Simulation summary

Li$_{2}$NiMnO$_{4}$ (P1, No. 1) / r2SCAN+U / volume per atom 8.5 Å³ per atom
Li$_{2}$CN$_{2}$ (I4/mmm, No. 139) / r²SCAN / volume per atom 11.7 Å³ per atom [lab value: volume 11.78 Å³/atom (diffraction)]
Na3ZrCl6F (P63mc) / r²SCAN / volume per atom 22.9 Å³ per atom
RbCa2Ta3O10 (Amm2) / r²SCAN / volume per atom 14.4 Å³ per atom [lab value: RbCa2Ta3O10 (P4/mmm): volume 13.99 Å³/atom (diffraction)]
LuCo$_{2}$ (P6$_{3}$/mmc, No. 194) / r²SCAN / volume per atom 14.8 Å³ per atom [lab value: LuCo2 (Fd-3m): volume 15.06 Å³/atom (diffraction)]
FeSi (P6/mmm, No. 191) / r²SCAN / volume per atom 12.9 Å³ per atom
Ti$_{4}$Ni$_{3}$Al$_{5}$ (Amm2, No. 38) / PBE / volume per atom 14.5 Å³ per atom
NaMnAsO$_{4}$ (Pc, No. 7) / r2SCAN+U / volume per atom 16.0 Å³ per atom [lab value: NaMnAsO4 (Pnma): volume 12.76 Å³/atom (diffraction)]
SnClF (Pnma) / r2SCAN+rVV10 / volume per atom 22.1 Å³ per atom [lab value: volume 22.59 Å³/atom (diffraction)]
AgC (P-6m2, No. 187) / r²SCAN / volume per atom 19.1 Å³ per atom
LiFeSi$_{2}$O$_{6}$ (Cc, No. 9) / r2SCAN+U / volume per atom 25.9 Å³ per atom [lab value: LiFeSi2O6 (C2/c): volume 10.42 Å³/atom (298 K, diffraction)]
K3CuF6 (Fm-3m) / r²SCAN / volume per atom 16.2 Å³ per atom
CaFe$_{2}$O$_{5}$ (C2/c, No. 15) / r²SCAN / volume per atom 11.5 Å³ per atom
K$_{2}$YScSe$_{4}$ (R-3m, No. 166) / r2SCAN+rVV10 / volume per atom 27.1 Å³ per atom
rock-salt YN (Fm-3m) / HSE06 / volume per atom 14.6 Å³ per atom [lab value: volume 14.65 Å³/atom (diffraction)]
CaRu$_{2}$Si (R-3m, No. 166) / r²SCAN / volume per atom 16.8 Å³ per atom